At the r2SCAN level, defect chalcopyrite Al2ZnSe4 (remark: doubtful: it includes the strain energy of another functional's geometry) shows an energy of formation of -0.99 eV/atom.

At the SevenNet-0 (machine-learned potential) level, CuSrGe3 in I4mm shows an energy of formation of -0.35 eV/atom.

At the HSE12s level, RuSe2 in P4_2/mnm shows a computed band gap of 0.00 eV. Experimentally, RuSe2 (Pa-3) has a band gap of 0.9 eV.

According to r2SCAN+D3(BJ), Au2Nb3 in I4/mmm ([100] axis strained uniaxially by +3%) has a volume of 17.5 Å³/atom. As measured, unstrained Au2Nb3 (I4/mmm) has a volume of 17.34 Å³/atom (diffraction).